According to DFT-PBE, N1 W1 (space group P-6m2) (with the lattice vectors of TaN) has a mean nearest-neighbor separation of 2.238 angstrom and a ⟨d⟩ from the W site to its 6 NNs of 2.238 angstrom.

At the DFT-r2SCAN level, L12 TiNi3 shows an elastic modulus C44 of 129.7 GPa, a Poisson's ratio from the Hill-averaged bulk and shear moduli of 0.285, an aggregate compressional wave velocity VP of 6.577 km s⁻¹, a polycrystalline transverse sound velocity of 3.605 km s⁻¹ and a θD^el of 531.2 K.

According to DFT (LDA), TiMo3N4 (space group P-3m1) (+2% biaxial strain in the (0001) plane, other dimensions held) has a DOS near EF (about ±0.2 eV) of 0.433 states/eV per atom, an energy relative to the unstrained structure of 18.27 meV/atom and a mean biaxial stress (tension positive) of 15.46 GPa.

According to PBE+U, Cr2 O4 Si1 (space group Fddd) (uniaxial strain ∥ [001]: +3%) has a largest on-site spin moment of 3.644 Bohr magnetons.

According to PW91, Ge1 Si5 Ti2 V1 (space group I4mm) has an E_f of -0.29 eV per atom.

According to DFT-PBEsol, a sheet of Hf1 Pt1 Se4 has an E_f of -0.76 eV per atom.

At the DFT-PBE level, B20 MnSi (uniaxial strain ∥ [110]: +3%, transverse dimensions constant) shows a mean nearest-neighbor separation of 2.306 angstrom, a shortest Si–neighbor distance in the first coordination shell of 2.289 angstrom and a longest Si–neighbour distance in the first coordination sphere of 2.883 angstrom.

At the DFT (LDA) level, LaLu3S4 (space group Pm-3m) (remark: doubtful: it includes the strain energy of another functional's geometry) shows an E_f of -2.04 eV per atom.

According to DFT-r2SCAN, cubic BAs (space group F-43m) has a K0 of 143 GPa. Experiment gives it a bulk modulus of 148 GPa (zinc blende).

According to DFT-r2SCAN, Al1 As1 Ga3 P3 (space group R3m) has a conduction-band effective mass of 0.36 m0.

At the r2SCAN+rVV10 level, In2GaSeS3 (space group P3m1) (at 4.5 GPa) shows a DOS near EF (about ±0.2 eV) of 0.451 states/eV per atom.

According to DFT-PBE, WMoO6 (space group Amm2) has a longest Mo–neighbour distance in the first coordination sphere of 1.900 angstrom.